First-principles data

SiSe2 (P-3m1) / RPA@r2SCAN (remark: doubtful: it includes the strain energy of another functional's geometry) / formation energy from the elements: -0.40 eV per atom [lab value: SiSe2 (phase not stated): formation enthalpy -177.6 kJ/mol, or -0.6136 eV/atom (single crystal, 298.15 K, fluorine combustion calorimetry)]
PbMgSn3Se2Te3 (Amm2), -0.5% isotropic strain within the (001) plane / r2SCAN meta-GGA / theoretical band gap: 0.29 eV
AuSbSe (C2/m), P = 6 GPa / r2SCAN meta-GGA / D(E) averaged from about 0.2 eV below to about 0.2 eV above E_F: 0.274 states/eV per atom
Na2CuSbS4 (Amm2), -3% isotropic strain within the (001) plane / vdW-DF2 (remark: doubtful) / D(E) averaged from about 0.2 eV below to about 0.2 eV above E_F: 0.685 states/eV per atom
ordered Ba0.5Ca0.5Cd2As2 (Cmmm) / SevenNet-0 (machine-learned potential) / formation energy from the elements: -0.52 eV per atom
LaFeSi (P4/nmm) / DFT (PBEsol) / formation energy from the elements: -0.64 eV per atom
MgAg2MoSe4 (I-4) / DFT (PBEsol) (remark: not the ground state; without LO-TO splitting) / highest phonon wavenumber at q = 0 (without LO–TO splitting): 275 cm⁻¹
alpha-GeTe, [1-100], [11-20] shear strain component = +3% / DFT-LDA / theoretical lowest direct band-gap energy E_dir: 0.714 eV
Hf3TiFe8 (R3m) / DFT (PBEsol) (remark: doubtful) / D(E) averaged from about 0.4 eV below to about 0.4 eV above E_F: 0.962 states/eV per atom / spin polarization near the Fermi level: -11.71 % / maximum local spin moment: 1.750 μ_B
Sc3Zn4Si4 (Immm), -3.6% [010] uniaxial strain / r2SCAN meta-GGA / volume per atom: 16.0 Å³ per atom
Mo4AuGeC2 (P-6m2), -1.6% [11-20] uniaxial strain / MS0 / D(E) averaged from about 0.2 eV below to about 0.2 eV above E_F: 0.543 states/eV per atom
SrCu2GeS4 (I-42m) / HSE06 hybrid DFT (remark: doubtful: it includes the strain energy of another functional's geometry) / formation energy from the elements: -0.88 eV per atom
Rb2Ge2Se5 (P21/c), on the lattice of K2Ge2Se5 / DFT (PBEsol) / electron band mass: 0.36 m_0
InB3N4 (Amm2), +1.5% isotropic strain within the (010) plane / r2SCAN meta-GGA (remark: doubtful: two programs disagree under PBEsol) / electron band mass: 0.39 m_0
TiFeN (P4/nmm) / DFT (PBEsol) / D(E) averaged from about 0.2 eV below to about 0.2 eV above E_F: 0.642 states/eV per atom / spin polarization near the Fermi level: -5.56 % / arithmetic mean of the Voigt and Reuss shear moduli: 145.5 GPa / aggregate Young's modulus Y (VRH): 355.4 GPa / C11: 359.4 GPa / C12: 80.21 GPa
Sc4C3 (I-43d) / M06-HF / theoretical lowest direct band-gap energy E_dir: 5.212 eV
Mn2Fe3Pt5 (P4/mmm) / WC (remark: not the ground state) / theoretical band gap: 0.00 eV
CsGeO6Cl (P312), -0.8% [11-20] uniaxial strain / r2SCAN meta-GGA / volume per atom: 14.7 Å³ per atom
ordered Ta3W0.5Mo0.5 (I4/mmm) / DFT (PBEsol) / volume per atom: 17.0 Å³ per atom
YSeO3F (P-1) / DFT (PBEsol) / E_onset (α = 10 μm⁻¹): 4.606 eV / reflectance at 589 nm: 9.507 % / RI at 589 nm: 1.892 / k at 589 nm: 0.000 / RI at 193 nm: 1.997 / k at 193 nm: 0.603
ZrSe3 (Cmcm), at 1 GPa / r2SCAN+D3(BJ) / volume per atom: 23.7 Å³ per atom [lab value: ZrSe3 (P21/m) at ambient pressure: volume 23.89 Å³/atom (diffraction)]
ordered TiP0.5Sb0.5 (P6_3/mmc), uniaxial strain ∥ [11-20]: +2%, transverse dimensions constant / HSE06 hybrid DFT / theoretical band gap: 0.00 eV
C4HN5 (P2_1/c), +2.4% isotropic strain within the (010) plane / HSE06+D3(BJ) / theoretical lowest direct band-gap energy E_dir: 5.277 eV
RhCu2Al4 (C2/m) / PET-OMat-S (machine-learned potential) / arithmetic mean of the Voigt and Reuss shear moduli: 40.61 GPa / aggregate Young's modulus Y (VRH): 108.9 GPa / polycrystalline Poisson's ratio ν (Hill average): 0.341 / polycrystalline P-wave velocity: 5.453 km s⁻¹ / v_t (polycrystal): 2.676 km s⁻¹ / θ_D^el: 370.0 K